According to HSE06@PBE, 4H-carborundum in P6$_3$mc (-1% (0001) biaxial strain) has a calculated VBM–CBM gap of 3.12 eV. In experiments on unstrained SiC (4H, P63mc), the band gap is 3.26 eV (300 K).
At the rigid-ion Morse (force field) level, Zr3GeO8 in I-42m (+0.8% biaxial strain in the (001) plane) shows a mean atomic volume of 11.2 Å3/atom. Experiment gives unstrained Zr3GeO8 (I-42m) a volume of 10.91 Å³/atom (diffraction).
At the PBE0@PBE level, InGaS3 in C2/m (-1% biaxial strain in the (100) plane) shows a calculated VBM–CBM gap of 2.35 eV. In the lab, unstrained InGaS3 (P61) shows a band gap of 2.73 eV (imaging spectroscopic ellipsometry).
According to PBEsol, ScBiO$_2$Te in I4mm (-1% (110) biaxial strain) has a softest optical mode frequency at q = 0 (negative if unstable) of 58.70 cm⁻¹.
At the PBEsol level, ZrTiNb$_2$N$_4$ in R3m shows a ΔH$_f$ of -1.57 eV per atom.
At the WC level, AsNbO$_4$ in Cmcm shows a harmonic average of the effective mass of holes over crystal directions of 0.459 m_0.
According to BLYP, Ni$_3$ZnN in Pm$\bar{3}$m has a mean atomic volume of 11.1 Å3/atom.
At the PBEsol level, potassium lutetium sulfide in R$\bar{3}$m shows an ε$_s$ of 12.1.
According to r2SCAN, LaTaP$_2$Br$_2$ in R$\bar{3}$m (remark: doubtful: it includes the strain energy of another functional's geometry) has a ΔH$_f$ of -0.68 eV per atom.
At the PBEsol level, zinc-blende SnGe shows a VRH shear modulus G of 30.38 GPa, a VRH-averaged elastic modulus E of 76.40 GPa, a relative energy vs. the wurtzite polymorph of -13.98 meV per atom, a Hill-averaged Poisson ratio of 0.257, an empirically estimated Vickers hardness of 4.588 GPa and a v$_L$ (polycrystal) of 4.088 km/s.
At the GFN1-xTB (tight binding) level, SnGeSi6 in P-42m (at 3 GPa) shows a mean atomic volume of 22.5 Å3/atom.
At the GFN1-xTB (tight binding) level, Ga$_2$PAs in R3m (same cell size and shape as In$_2$PAs) shows a softest optical mode frequency at q = 0 (negative if unstable) of 65.91 cm⁻¹.
At the LDA level, YHF in F$\bar{4}$3m (4 GPa) (remark: doubtful) shows a softest optical mode frequency at q = 0 (negative if unstable) of 349.4 cm⁻¹.
At the r2SCAN level, ZrTi$_3$O$_8$ in P$\bar{4}$m2 (-1.2% (110) biaxial strain) shows a strain energy of 2.583 meV per atom and an average in-plane stress (tensile positive) of -2.643 GPa.
At the PBE level, NaYbSe2 in R-3m (-3% uniaxial strain along [1-100], other dimensions held) shows a softest optical mode frequency at q = 0 (negative if unstable) of 104.7 cm⁻¹.
At the PBE+D3(BJ) level, Sb$_3$B$_5$N$_8$ in P3m1 shows an electronic density of states near the Fermi level (within about 0.4 eV) of 0.077 states/eV per atom.